K2MgH4 [I4/mmm] | r²SCAN (remark: without LO-TO splitting) | highest-frequency Γ mode without LO–TO splitting: 1194 cm⁻¹
AsTaO4 [Cmc21] | vdW-DF | E_form: -2.19 eV/atom
Ni2Cu2Ge [P-3m1] | r²SCAN | bulk resistivity × MFP, c direction: 8.758 10⁻¹⁶ Ω m²
rock-salt TiN [Fm-3m], +2% biaxial strain in the (111) plane | SCAN+rVV10 | density of states N(E) averaged over approximately E_F ± 0.2 eV: 0.420 states/eV per atom | mean carrier speed at the Fermi energy: 7.070 10⁵ m/s | strain-induced change in total energy: 15.06 meV per atom | mean in-plane stress σ_∥ (positive = tensile): 10.86 GPa
B3 zinc oxide, -1.6% [110] uniaxial strain | HSE | calculated band gap: 2.35 eV [expt.: unstrained ZnO (zinc blende, F-43m): band gap 3.27 eV]
NiPbO3 [R-3] | HISS (remark: doubtful: it relaxed to a cell whose proportions differ from the given one's by over 8%) | mean atomic volume: 16.0 Å3/atom
NaSbTe2 [R-3m] | GW (G₀W₀@r2SCAN) | calculated band gap: 1.28 eV [expt.: NaSbTe2 (alloy, Fm-3m): band gap 0.47 eV]
Ba2Ga3Si [P-6m2] | HSE | E_form: -0.50 eV/atom
Nb2GaC (niobium gallium carbide) [R3m] | GGA-PBEsol | density of states N(E) averaged over approximately E_F ± 0.2 eV: 0.387 states/eV per atom | mean carrier speed at the Fermi energy: 4.826 10⁵ m/s | isotropically averaged Drude plasma energy: 4.603 eV | Drude ħω_p (ab-plane component): 5.385 eV | unscreened plasma frequency along c: 2.358 eV | (ρλ)_avg over directions: 13.21 10⁻¹⁶ Ω m²
SrZn3Al [I4mm] | PET-OMat-S (machine-learned potential) | mean atomic volume: 21.2 Å3/atom
h-boron nitride, +3% shear, axes [0001] and [1-100] | HSE | calculated band gap: 5.51 eV [expt.: unstrained BN (h-BN, P63/mmc): band gap 5.9 eV (approximate)]
Ag5In [P-62m] | r²SCAN | length of lattice vector a: 5.082 Å | lattice constant c: 4.815 Å | density ρ: 10.09 g/cm^3 | average nearest-neighbor distance ⟨d_NN⟩: 2.929 Å